First-principles data

When CoCuAl in Fmmm is calculated with r²SCAN, the computed band gap is 0.00 eV. We ran PBE on a two-dimensional crystal of Bi2SbScSe2Te4 and found that its computed band gap is 0.90 eV. When NaAlAsI in Fmmm is calculated with HSE06@PBE, the computed band gap is 1.84 eV. When dinickel boride (Ni2B) in I4/mcm ((100) biaxial strain, ε = +2%) is calculated with PBE, the computed band gap is 0.00 eV. Experiment gives unstrained Ni2B (I4/mcm) a band gap of 0 eV (metallic, no gap). When Na3LiS4 in P3m1 (-2% biaxial strain in the (0001) plane) is calculated with r2SCAN0, the computed band gap is 3.18 eV. When NaCl-type strontium monoxide (under 5 GPa pressure) is calculated with B3LYP, the computed band gap is 5.28 eV. Experiment gives SrO (rocksalt, Fm-3m) at ambient pressure a band gap of 6.1 eV (powder, O K-edge XES and XAS). We ran rev-vdW-DF2 on AsMn3Ni3P2 in P-6 ((0001) biaxial strain, ε = -2.4%) and found that its computed band gap is 0.00 eV. When AsIn2P in P-4m2 (under 2 GPa pressure) is calculated with HSE06, the computed band gap is 0.65 eV.